{"compound": "monoclinic Hg2CdSeTe2", "space_group": "Cm", "system": "on the lattice of Hg2ZnSeTe2", "method": "r2SCAN meta-GGA", "nearest-neighbor distance averaged over all atoms [Å]": 2.662, "mean distance d_avg of the 4 nearest atoms from the Cd site [Å]": 2.721}
{"compound": "M-type YTaO4", "method": "HSE06 hybrid DFT", "calculated band gap [eV]": 5.66, "lab value": "band gap 5.0 eV (transmittance)"}